Rb₂In₂As₂O (No. 12); optB88-vdW; volume per atom: 28.2 Å3/atom
ScIn₂AlGaN₅ (No. 8); DFT (r2SCAN); volume per atom: 13.3 Å3/atom
Ni4Si (I4/m); DFT (r2SCAN); volume per atom: 10.4 Å3/atom
HfSn₂S₆ (No. 12); r²SCAN+D3(BJ); volume per atom: 22.9 Å3/atom
GaSi₂GeC₃N (No. 6); DFT (r2SCAN); volume per atom: 10.9 Å3/atom
RbLaS₂ (No. 166); hybrid DFT (HSE06); volume per atom: 30.7 Å3/atom [observed: volume 30.54 Å³/atom (293 K, diffraction)]
NaAlPH (No. 36); PET-MAD-S 1.6+D3(BJ) (machine-learned potential); volume per atom: 16.9 Å3/atom
Sr₅CaO₆ (No. 12); DFT (r2SCAN); volume per atom: 16.6 Å3/atom
Mg₂NiSO₃ (No. 38); DFT-LDA; volume per atom: 10.7 Å3/atom
cobalt metastannate (No. 148); MACE-MPA-0 (machine-learned potential); volume per atom: 11.9 Å3/atom
TiPt₄Au₄ (No. 8); SevenNet-0 (machine-learned potential); volume per atom: 16.5 Å3/atom
Cu3Al5 (C2/m); PET-OMat-S (machine-learned potential); volume per atom: 14.3 Å3/atom
TiNbMoCo (No. 44); DFT (PBEsol); volume per atom: 14.7 Å3/atom
WMo₄Al (No. 2); HISS; volume per atom: 15.2 Å3/atom
Ti₄NO (No. 109); DFT (r2SCAN); volume per atom: 12.2 Å3/atom
ScInGa2O6 (Imm2); DFT (PBEsol); volume per atom: 11.3 Å3/atom